DFT results

Calculations on SrAg₂Zn₂ [I4/mmm] with the learned potential PET-MAD, at its own relaxed structure and not DFT's yield a volume in a learned potential, at its own relaxed structure of 21.58 Å³ per atom, a formation energy in a learned potential, at its own relaxed structures of -0.229 eV per atom and an energy above rivals in a learned potential, at its own relaxed structures of 23 meV per atom. Calculations on LiHgInPb [Pmm2] with DFT (r2SCAN) yield a density of 8.93 g/cm³, an energy above competing phases of 57 meV/atom, a cohesive energy of 1.96 eV/atom and a states at Fermi level of 0.39 per eV per atom. With DFT (r2SCAN), we obtain for K₅Fe₂P₄ [C2] a density of 2.29 g/cm³ and a cohesive energy of 2.89 eV/atom. Calculations on MoKrI₃ [P6₃/mmc] with r2SCAN+rVV10 yield a volume of 38.0 Å³ per atom. With DFT-PBE, we obtain for BeB₂C₂ [P6₃/mmc] (non-spin-polarized) a density of 2.31 g/cm³, a cohesive energy of 6.46 eV/atom and a states at Fermi level of 0.02 per eV per atom. With r2SCAN+U, we obtain for InCrO₂ [R3̄m] a net magnetic moment of 0.00 μB per atom. With DFT (r2SCAN), we obtain for RbTaN₂ [I4̄2d] a density of 6.23 g/cm³, an energy above competing phases of -237 meV/atom and a cohesive energy of 5.68 eV/atom. With DFT-PBE, we obtain for Cs₂Hg [Fm3̄m] a formation energy of -0.15 eV per atom. Calculations on LiMn6Ge4Bi2 [Amm2] with DFT (r2SCAN) yield a density of 7.41 g/cm³, a cohesive energy of 3.16 eV/atom and a states at Fermi level of 0.481 per eV per atom. With DFT-PBE, we obtain for NaV₂H₇ [Cmcm] a net magnetic moment of 0.00 μB per atom. With DFT-PBE, we obtain for L12 YPd₃ a net magnetic moment of 0.00 μB per atom. With DFT (r2SCAN), we obtain for ZnPt(CN)₃ [C2/m] a formation energy of 0.12 eV per atom. Calculations on cobalt metaborate [I4̄] (double counting: following, kelvin: 600) with PBEsol+DMFT at 600 K, paramagnetic yield a gap of the paramagnet by DMFT of 5.6 eV, a paramagnet's largest lasting local moment along one axis by DMFT of 2.9 μB and a largest instantaneous local moment along one axis by DMFT of 2.90 μB. Calculations on LiVF₃ [Fddd] with r2SCAN+rVV10 yield a formation energy of -3.06 eV per atom. Calculations on ZrZn₂ [P6/mmm] with DFT (r2SCAN) yield a net magnetic moment of 0.00 μB per atom. When ZrZn2 (Fd-3m) is measured, the saturation moment per atom is 0.05667 μB (quoted from earlier work). With DFT (r2SCAN), we obtain for ScCrB4 [Cmmm] a volume of 9.0 Å³ per atom.